First-principles data

When CsCuPTeSe2 in #14 is calculated with r²SCAN, the average volume per atom is 31.0 A^3/atom.
We ran r2SCANh on CdAu2SiS4 in #122 and found that its average volume per atom is 27.3 A^3/atom.
We ran r²SCAN on Bi6Mo2TeO18 in #2 (NSP calculation) and found that its average volume per atom is 13.3 A^3/atom.
When ScHfZnGa3Al10 in #99 is calculated with GGA-PBEsol, the average volume per atom is 16.5 A^3/atom.
When Pd4GaTh2O3 in #139 is calculated with r²SCAN, the average volume per atom is 15.9 A^3/atom.
When Li2Cu7NbV2Te12 in #35 is calculated with r²SCAN, the average volume per atom is 27.1 A^3/atom.
When BaLaOF3 in #129 is calculated with r²SCAN, the average volume per atom is 17.8 A^3/atom.
When MgHfWO6 in R3 is calculated with r²SCAN, the average volume per atom is 12.3 A^3/atom.
When CoBO3 in #167 is calculated with r²SCAN, the average volume per atom is 7.8 A^3/atom.
When La3VO6 in Cmc21 is calculated with r2SCAN+U, the average volume per atom is 16.0 A^3/atom.
When ScHfAu4 in #123 is calculated with r²SCAN, the average volume per atom is 18.3 A^3/atom.
When NaPd3B2 in #191 is calculated with r²SCAN, the average volume per atom is 13.4 A^3/atom.
When CdInSeI in #160 is calculated with r2SCAN+rVV10, the average volume per atom is 33.2 A^3/atom.
We ran GGA-PBEsol on NiPt2Al6 in #164 and found that its average volume per atom is 16.4 A^3/atom.
We ran r2SCAN+rVV10 on ordered In0.5Ga0.5 in #123 and found that its average volume per atom is 21.7 A^3/atom.
We ran r2SCAN+rVV10 on RaBa11Te4O24 in #88 and found that its average volume per atom is 16.4 A^3/atom.
We ran r2SCAN+rVV10 on BeHfTe in Cmcm and found that its average volume per atom is 20.0 A^3/atom.
We ran r²SCAN on SiP in #6 and found that its average volume per atom is 22.1 A^3/atom. Experiment gives SiP (Cmc21) a volume of 20.64 Å³/atom (293 K, diffraction).
We ran r2SCAN+rVV10 on In2ZrS5 in P-3m1 and found that its average volume per atom is 22.7 A^3/atom.
When TiS3 in #11 is calculated with rev-vdW-DF2, the average volume per atom is 18.4 A^3/atom. Experimentally, TiS3 (P21/m) has a volume of 18.12 Å³/atom (293 K, diffraction).
We ran r2SCAN+rVV10 on Ir2Si3Te3 in R-3 and found that its average volume per atom is 21.5 A^3/atom.
When CsHgAlSe3 in #14 is calculated with r²SCAN, the average volume per atom is 33.9 A^3/atom.
When ordered Cs0.5K0.5I in #227 is calculated with r2SCAN+rVV10, the average volume per atom is 49.4 A^3/atom.
We ran r2SCAN+rVV10 on Cs2HgGeTe4 in #70 and found that its average volume per atom is 40.4 A^3/atom.
We ran HSE on ordered Zr0.5Ti0.5N in #194 and found that its average volume per atom is 10.7 A^3/atom.
When Ca7(CN2)3F8 in R-3m is calculated with r2SCANh, the average volume per atom is 14.0 A^3/atom.
We ran r2SCAN+U on Cs4FeRuO6 in #13 and found that its average volume per atom is 20.1 A^3/atom.
When Zn2GeO4 in R-3 is calculated with r²SCAN, the average volume per atom is 13.3 A^3/atom. Experimentally, Zn2GeO4 (R-3) has a volume of 13.41 Å³/atom (diffraction).
We ran r2SCAN+rVV10 on Rb6PdGe4Cl24 in #8 and found that its average volume per atom is 28.5 A^3/atom.
When LaInS2 in #166 is calculated with r2SCAN+rVV10, the average volume per atom is 28.5 A^3/atom.
When Li5MgHf18N24 in #8 is calculated with r²SCAN, the average volume per atom is 11.2 A^3/atom.
When Sn4Sb2Te in #166 is calculated with optB86b-vdW, the average volume per atom is 30.3 A^3/atom.